Simulation summary

Formula; Symmetry; Case; expt.; Method; Remark; Result
Al9Pt2; No. 14; (001) surface plane, film thickness 13.2 Å; -; PET-OMat-S (machine-learned potential); -; surface formation energy 1.25 J/m2
Nb2LiNaO6; No. 160; -; -; MACE-MPA-0 (machine-learned potential); -; largest normal-mode wavenumber at the simulation cell's Brillouin-zone center 895.1 cm-1
Zr2SnPtSe8; -; sheet; -; HSE06; -; E_vac − E_VBM 5.88 eV
Ca2NH; No. 164; -; Ca2NH (Fd-3m): volume 16.28 Å³/atom (293 K, diffraction); PBE; -; cell volume per atom 16.4 Å³ per atom
NbWS4; Pm; sheet, 1 layer; -; PBE+D3(BJ); -; WF 5.88 eV
PbMg; -; (100) film, ~11 Å thick, indexed on the ordered crystal's axes; -; LDA; -; WF 3.98 eV
NbHfS4; No. 10; -; -; PBE+D3(BJ); -; "a-axis length 5.727 angstrom; unit-cell edge length b 3.441 angstrom; unit-cell edge length c 5.994 angstrom; ρ 5.618 g/cc; average nearest-neighbor distance ⟨dNN⟩ 2.484 angstrom; lattice parameter β (conventional cell) 90.24 deg"
galena (PbS); Fm-3m; (110) surface, 10.4 Å film; PbS (Fm-3m): ionisation energy 5 eV (photoemission threshold); r2SCAN; -; E_vac − E_VBM 4.29 eV
Nb2Ti2CN3; No. 139; -; -; LDA; -; "ρ 7.019 g/cc; average nearest-neighbor distance ⟨dNN⟩ 2.130 angstrom; a-axis length 4.304 angstrom; unit-cell edge length c 8.569 angstrom; average distance from N to its 6 nearest neighbors 2.153 angstrom; average distance from C to its 6 nearest neighbors 2.137 angstrom"
HfTe2; -; sheet; -; PBEsol; -; WF 4.85 eV
NiCoSi2; No. 25; Zn substituting for Ni (ZnNi), 25% Zn-doped; -; PBE; -; "N(E) within ~0.4 eV of EF 0.340 states/eV per atom; net spin magnetic moment per cell 0.000 μB; largest local magnetic moment (spin contribution) 0.000 μB"
In6As5N; No. 157; -; -; r2SCAN; -; calculated HOMO-LUMO energy gap ΔEHL 0.000 eV
ZnCdSiO4; No. 24; N substituting for O (NO) (site 2 of 2), 1/16 substitution; -; PBEsol; -; substitution energy 4.58 eV
2H-SiC; P63mc; (10-10) surface, 8.0 Å film, hydrogen-capped; -; LDA; -; E_vac − E_VBM 4.94 eV
Ga2InAl7As4Sb6; No. 6; -; -; PBE; -; directionally averaged hole effective mass (harmonic mean) 0.134 mₑ
ZrO2; P42/nmc; (100) surface, 14.3 Å film; ZrO2 (phase not stated): electron affinity 2.5 eV; HSE06@PBE; doubtful: the cells may differ in a second way, such as a distortion that only some of them made, so their differences needn't come from the stated change; electron affinity 1.53 eV